Computed values

Ir2ZnGa in Fm-3m, Ge substituting for Ga, 1 in 8; r²SCAN; lattice parameter along the a axis: 6.017 Å; ⟨d_NN⟩ (dopant site, 8-fold coordination): 2.579 Å; relative change in volume per atom: 0.013 %
Y5Sb3 in P63/mcm, Y-site La (15-fold site), site fraction 1/20; r²SCAN; lattice parameter along the a axis: 9.001 Å; lattice parameter c: 6.359 Å; ⟨d_NN⟩ (dopant site, 15-fold coordination): 3.675 Å; relative change in volume per atom: 0.972 %
Mg2Ca6Sr in P4/mmm; r²SCAN; lattice parameter along the a axis: 5.289 Å; lattice parameter c: 13.21 Å
Ti5HfN4O6 in Cm, Ti-site Zr (site 2 of 5), site fraction 1/15; HSE; lattice parameter along the a axis: 9.972 Å; cell parameter along the b axis: 3.865 Å; lattice parameter c: 9.896 Å; ⟨d_NN⟩ (dopant site, 6-fold coordination): 2.113 Å; relative change in volume per atom: 1.278 %
Sn2O3, Sn-site Sb (6-fold site) in a sheet, site fraction 1/12; r²SCAN; lattice parameter along the a axis: 3.243 Å; cell parameter along the b axis: 14.93 Å; thickness d from the bottommost to the topmost atom: 5.005 Å; ⟨d_NN⟩ (dopant site, 6-fold coordination): 2.133 Å; relative change in area per atom: 0.667 %
ordered Sc0.5In0.5N in R3m, N-site Sb (site 1 of 8), site fraction 1/24; r²SCAN; lattice parameter along the a axis: 3.299 Å; lattice parameter c: 63.86 Å; ⟨d_NN⟩ (dopant site, 6-fold coordination): 2.602 Å; relative change in volume per atom: 4.545 %
orthorhombic perovskite TiBaO3, Ba-site Lu, dopant: Lu, 12.5%; r²SCAN; lattice parameter along the a axis: 3.975 Å; cell parameter along the b axis: 5.634 Å; lattice parameter c: 5.678 Å; relative change in volume per atom: -2.366 %
FeB4 in Pnnm; GGA-PBEsol; lattice parameter along the a axis: 4.470 Å; cell parameter along the b axis: 5.265 Å; lattice parameter c: 2.990 Å; ρ: 4.676 g/cm^3; avg. NN distance r_NN: 1.759 Å; minimum interatomic distance: 1.701 Å; vs lab value: a = 4.579, b = 5.298, c = 2.999 Å (orthorhombic Pnnm, single crystal X-ray diffraction, on the paper's own axes)